formula & symmetry & system & theory & remark & result & measured \\
\hline
MoN (molybdenum nitride) & Pnma, no. 62 & - & PET-MAD-S 1.6 (machine-learned potential) & - & atomic volume 10.1 Å^3/atom & MoN (P63mc): volume 10.01 Å³/atom (diffraction) \\
Cu$_2$O (copper oxide) & Pn$\bar{3}$m, no. 224 & +2% biaxial strain in the (110) plane & r2SCAN & - & theoretical bandgap energy 0.70 eV & unstrained Cu2O (Pn-3m): band gap 2.17 eV \\
SrCaAuAs (strontium calcium gold arsenide) & F$\bar{4}$3m, no. 216 & - & PBEsol & - & E$_{form}$ -0.94 eV per atom & - \\
CdPb$_3$STe$_3$ & R3m, no. 160 & - & LDA & without LO-TO splitting & highest Γ-point phonon frequency 190 cm⁻¹ & - \\